DFT results

compound  symmetry  case  method  remark  result  measured
NiPd2PtSi2  P-4m2  -  DFT (PBE)  -  N(E) within ~0.4 eV of EF 0.418 states/eV per atom  -
AlGaO3  Cc  -  r2SCAN meta-GGA  -  calculated largest energy gap near the Fermi level 4.049 eV; calculated HOMO-LUMO gap 4.049 eV  AlGaO3 (alloy, R-3c): band gap 6.45 eV (film, XPS energy-loss onset)
TaP(11-20)  P-6m2  film 11.5 angstroms in thickness  DFT-LDA  -  N(E) within ~0.2 eV of EF 0.450 states/eV per atom  -
PbSi2  P-6m2  -  rSCAN  doubtful: it includes the strain energy of another functional's geometry  formation energy from the elements 0.36 eV/atom  -
SiO2  P6222  -  r2SCAN meta-GGA  doubtful: it includes the strain energy of another functional's geometry  formation energy from the elements -3.05 eV/atom  SiO2 (low quartz, P3121): formation enthalpy -910.86 kJ/mol, or -3.1468 eV/atom (298.15 K, fluorine combustion calorimetry)
Al5GaP2As3Sb  Cm  -  PET-MAD-S 1.6 (machine-learned potential)  -  polycrystalline shear modulus in the Voigt-Reuss-Hill approximation 39.39 GPa; E_Hill 98.93 GPa; highest zone-center phonon frequency of the computed cell 411.1 cm⁻¹; mixing enthalpy with respect to Cm Ga6P2As3Sb and Cm Al6P2As3Sb 8.433 meV/atom; Poisson's ratio from the Hill-averaged bulk and shear moduli 0.256; Vickers hardness predicted by an empirical model 5.948 GPa  -
NbTaO5(100)  Pmn21  film 9.6 angstroms in thickness  DFT (PBE)  -  conduction band minimum below the vacuum level 4.08 eV  -
In2CO  P3m1  -  DFT (PBE)  -  mean atomic volume 17.1 Å³ per atom  -
Ba4Bi3  I-43d  -  r2SCAN meta-GGA  doubtful  N(E) within ~0.4 eV of EF 0.624 states/eV per atom  -
In6As4SbP  Cm  -  r2SCAN+D3(BJ)  doubtful: it includes the strain energy of another functional's geometry  formation energy from the elements -0.31 eV/atom  -
ordered In0.5Al0.5N(11-20)  P3m1  film 9.9 angstroms in thickness  HSE06@PBE  -  calculated band gap 2.07 eV  In0.5Al0.5N (alloy, wurtzite, P63mc): optical gap 2.56 eV (film, sputtered on sapphire, degenerate n-type 10^20-10^21 cm-3, Burstein-Moss shifted)
InSe(001)  Pnnm  film 4.1 angstroms in thickness  DFT (PBEsol)  -  γ_surf 0.14 J m⁻²  -